Calculated properties

[DFT-r2SCAN] CdZn3SeTe3 in Pmm2, on the lattice of MgZn3SeTe3: mean distance to the nearest neighbour = 2.566 Å, mean distance from the Cd site to its 4 nearest neighbours = 2.724 Å
[DFT-PBEsol] MoNb4 in I4/m, No. 87, -0.5% biaxial strain in the (001) plane (remark: without LO-TO splitting): highest zone-center phonon = 227 cm-1
[DFT (LDA)] SnSc2GeO7 in Cm, No. 8: mean electronic relative permittivity = 3.892, long-wavelength refractive index (mean over directions) = 1.973
[DFT-r2SCAN] Al3InAs2SbP in Pm, No. 6: density = 4.120 g/cm³, mean distance to the nearest neighbour = 2.472 Å, lattice constant a = 7.157 Å, lattice constant b = 4.136 Å, lattice constant c = 7.197 Å, β of the conventional cell = 109.5 °
[DFT-PBEsol] Mn4S3Te in Cm (remark: not the ground state): formation energy = -0.20 eV/atom
[PBEsol+D3] PH2F3 in Cmcm, No. 63, at 1 GPa: lowest optical phonon at the zone centre (negative if imaginary) = 10.82 cm⁻¹
[HSE06+D3(BJ)] Tl4O4Cl2IBr in Fmm2, No. 42: calculated band gap = 1.16 eV
[DFT-PBEsol] Al2LuSi2 in P-3m1, No. 164, +0.8% biaxial strain in the (0001) plane: density of states within about 0.2 eV of the Fermi level = 0.283 states/eV per atom, energy relative to the unstrained cell = 1.154 meV/atom, mean in-plane stress, positive in tension = 1.199 GPa
[DFT-PBEsol] ZrCrAs2 in P-3m1, No. 164: formation energy = -0.66 eV/atom
[DFT-HSE06] CdTl4P4S in R3m: volume = 27.0 Å³/atom
[DFT-PBEsol] AlSc3GeO8 in Cm, No. 8: formation energy = -2.97 eV/atom
[rVV10] In3Te4 in R-3m, No. 166, -0.5% biaxial strain in the (0001) plane: strain normal to the (0001) plane = 0.633 %
[DFT-PBEsol] Al4BAs5 in R3m, No. 160: electron effective mass = 0.10 m_e
[LDA+SOC] Au3Rh in Pm-3m, No. 221 (remark: doubtful: it includes the strain energy of another functional's geometry): energy of mixing from Au and Rh in the Fm-3m structure = 143.4 meV/atom
[r2SCAN+D3(BJ)-ATM] InSbS3 in Cmc2_1, No. 36, +1.2% uniaxial strain along [010]: volume = 24.1 Å³/atom
[MS1] InZrSc in P6_3/mmc, No. 194: formation energy = -0.38 eV/atom
[PET-OMAD-S (machine-learned potential)] Rh5Nb in Cmmm, No. 65, -1.2% biaxial strain in the (001) plane (remark: without LO-TO splitting): highest zone-center phonon = 252 cm-1
[DFT-r2SCAN] CaCu5-type Pt5Sr, +2.4% biaxial strain in the (10-10) plane: volume = 19.2 Å³/atom [observed: unstrained Pt5Sr (P6/mmm): volume = 18.35 Å³/atom (diffraction)]
[PET-MAD-S 1.6 (machine-learned potential)] TaW2C2 in C2/m: volume = 11.9 Å³/atom
[DFT (LDA)] AlGa3In3P7 in R3m, No. 160: calculated band gap = 0.74 eV
[DFT-PBEsol] AlCu2Pt in P4/mmm, No. 123: volume = 12.9 Å³/atom
[HSE12s+SOC] LaCu2AsP in I4mm: calculated band gap = 0.00 eV
[WC] ZnInY4 in P4/mmm, No. 123: lowest optical phonon at the zone centre (negative if imaginary) = 70.27 cm⁻¹
[SOGGA11] Ga4ReMn3Si4 in I4mm, No. 107: volume = 13.5 Å³/atom
[BLYP] Cu4NiCa in P-6m2, No. 187: volume = 15.7 Å³/atom
[DFT-PBEsol] CaF2 in Fm-3m (remark: without LO-TO splitting): highest zone-center phonon = 319 cm-1 [observed: highest zone-centre phonon = 323 cm⁻¹ (fluorite, single crystal, 300 K, Raman spectroscopy)]
[vdW-DF3-opt2] ordered Ta0.5Nb0.5Co3 in Fm-3m, No. 225, +3% biaxial strain in the (110) plane: calculated band gap = 0.00 eV
[SevenNet-0 (machine-learned potential)] ordered Ba0.25Ca0.75Te in P4/mmm, No. 123, at 2 GPa: volume = 34.1 Å³/atom
[DFT-r2SCAN] LiGeSb in P63mc: lowest optical phonon at the zone centre (negative if imaginary) = 30.93 cm⁻¹
[HSE06@PBE] K4CdP2 in R-3m: calculated band gap = 1.52 eV
[revPBE0+SOC] Mg3CdSe4 in R-3m: calculated band gap = 2.54 eV
[RPA@r2SCAN] RuInAgH6 in P312, No. 149 (remark: doubtful: it includes the strain energy of another functional's geometry): formation energy = 0.20 eV/atom